crystal, symmetry, system, functional, remark, enthalpy of formation [eV per atom], experimental value
Al2 As1 P1, #6, -, LAK, doubtful: it includes the strain energy of another functional's geometry, -0.66, -
Cs2SiCl5F, I4mm, -, GGA-PBEsol, -, -1.91, -
CdZnCl4, C2/m, "sheet, 1 layer", PBEsol+D3(BJ), -, -1.16, -
Al1 As2 Ga1, #8, -, MACE-MPA-0 (machine-learned potential), -, -0.42, -
CdTiBrCl5, -, sheet, GGA-PBEsol, -, -1.38, -
Cu3 S3 Se1 Ta1, #160, -, GGA-PBEsol, -, -0.60, -
Al5 As3 P2, #44, -, PBE+D4, doubtful: it includes the strain energy of another functional's geometry, -0.51, -
SrCaVTaO6, Pmmm, -, DFT-LDA, doubtful: it includes the strain energy of another functional's geometry, -3.30, -
θ-tantalum nitride, -, -, PW91, doubtful: it includes the strain energy of another functional's geometry, -1.39, "TaN (phase not stated): formation enthalpy = -252.4 kJ/mol, or -1.308 eV/atom (298 K)"
Pb1 S3 Si1, #161, -, SCAN, doubtful: it includes the strain energy of another functional's geometry, -0.54, -
Bi1 S6 Sb7 Se6, -, free-standing 2D crystal, DFT-LDA, doubtful: it includes the strain energy of another functional's geometry, -0.26, -
Hf2ZrMoPb2, Immm, -, PET-MAD-S 1.6 (machine-learned potential), doubtful: it relaxed to a cell whose proportions differ from the given one's by over 8%, -0.06, -
LiMoC2, R-3m, -, GGA-PBEsol, -, 0.60, -
cadmium tin phosphide chalcopyrite, -, -, PET-MAD-S 1.6 (machine-learned potential), -, -0.18, formation enthalpy = -89.8 kJ/mol
Al3 Cu1 Ni1 Pt1, #99, -, r²SCAN, -, -0.65, -
C1 N1 Nb1 Ti1, #119, -, MS2, doubtful: it includes the strain energy of another functional's geometry, -1.13, -
Mo1 S6 Se2 W3, #8, -, PBE+D3(BJ), -, -0.88, -
Pd1 Pt3 S4, #69, -, DFT-LDA, doubtful: it includes the strain energy of another functional's geometry, -0.52, -
LiCuHf2Se5, Cmcm, -, GGA-PBE, -, -1.15, -
BiTeCl (bismuth tellurochloride), #186, -, RPBE+D3, doubtful: it includes the strain energy of another functional's geometry, -0.64, "formation enthalpy = -165 kJ/mol (give or take 0.023, at 298 K, from vapour pressures)"
B1 Ga1 N1 Sb1, #31, -, DFT-LDA, doubtful: it includes the strain energy of another functional's geometry, -0.06, -
Cd2 S1 Se1, #156, -, GGA-PBE, -, -0.64, -
Al2O3 (alumina), #148, -, GGA-PBE, -, -2.96, Al2O3 (phase not stated): formation enthalpy = -1676 kJ/mol (298.15 K)
C1 N1 Nb1 Ta1, #119, -, PET-OMAD-S (machine-learned potential), -, -0.92, -
Ge2BiSbTe5, Cm, -, PET-OMat-S (machine-learned potential), -, -0.10, -
Ge1 Sn1 Te3, #14, -, rVV10, -, -0.10, -
Cd4 Te5 Zn1, #44, -, r²SCAN, doubtful: it includes the strain energy of another functional's geometry, -0.56, -
Al5 P3 Sb2, #8, -, GGA-PBEsol, -, -0.34, -
C5 Nb1 Ta4, #12, -, PET-OMAD-S (machine-learned potential), -, -0.68, -
As1 Ga1 In1 Sb1, #25, -, DFT-LDA, doubtful: it includes the strain energy of another functional's geometry, -0.11, -
Ge1 O4 Si1, #4, -, DFT-LDA, doubtful: it includes the strain energy of another functional's geometry, -2.41, -
Hf2Ta2WC5, Imm2, -, GGA-PBEsol, -, -0.66, -